Computed values

crystal; space group; functional; mean atomic volume [Å3/atom]; observed
LiIn₂NbO₆; R3, no. 146; r2SCAN+rVV10; 12; -
InGaSe₃; P-3m1, no. 164; optB86b-vdW; 26; -
La₃InO₆; R-3, no. 148; r2SCAN; 17; -
Pr₂Co₂B₂Br; I4/mmm, no. 139; r2SCAN; 17; -
antifluorite Li₂Se; Fm-3m, no. 225; r2SCAN+rVV10; 18; volume = 18.05 Å³/atom (diffraction)
Zn2GaSe3Br; Pm; r2SCAN+rVV10; 24; -
LaPt₂Sn; P6₃/mmc, no. 194; r2SCAN; 22; -
Mg2InNbO6; P-1; r2SCAN+rVV10; 12; -
BaZnBr₄; Pnna, no. 52; r2SCAN+rVV10; 32; -
ThAu₃; Pmmn, no. 59; r2SCAN; 22; -
alpha-Ta₂C; P-3m1, no. 164; r2SCAN+rVV10; 14; volume = 13.77 Å³/atom (293 K, diffraction)
BaLaAu; P63/mmc; r2SCAN+rVV10; 32; -
CsYS₂; R-3m, no. 166; r2SCAN; 29; -
NiIn4; Cmmm; r2SCAN; 22; -
half-Heusler LuPtBi; F-43m; r2SCAN+rVV10; 24; -
BaHfSe3; P63/mmc; PBE; 29; -
Ti₄GaSi₇; I-4m2, no. 119; r2SCAN; 14; -
PdHf₂Te₂; I4/mmm, no. 139; r2SCAN; 24; -
Ca₂HfTiSb₂; P-4m2, no. 115; r2SCAN; 25; -
Dy2Tm3Pd2Tl; I-42m; r2SCAN; 25; -
Heusler YPd₂Pb; -; r2SCAN+rVV10; 20; volume = 19.46 Å³/atom (diffraction)
TaRhTe₂; P3m1, no. 156; r2SCAN; 27; -
Lu₃SbS₆; C2/c, no. 15; r2SCAN+rVV10; 24; -
Ni₄Ga₅Sb; P3m1, no. 156; r2SCAN; 14; -
Cd₂PCl₂; P2₁/c, no. 14; r2SCAN; 24; volume = 23.90 Å³/atom (diffraction)
ScOs₃B₄; Cmcm, no. 63; r2SCAN; 11; volume = 10.68 Å³/atom (diffraction)
Sr₃AsN; Pnma, no. 62; r2SCAN+rVV10; 26; -
HgSnF₆; R-3, no. 148; r2SCAN; 15; -
Al₄Si₂C₅; R-3m, no. 166; r2SCAN; 11; -
Ca₃Pb₂Bi₂O₁₂; P-31c, no. 163; r2SCAN+rVV10; 14; -
HfFeSb; F-43m, no. 216; PBE; 19; -
ScW₃N₆; P6₃/mcm, no. 193; r2SCAN; 12; -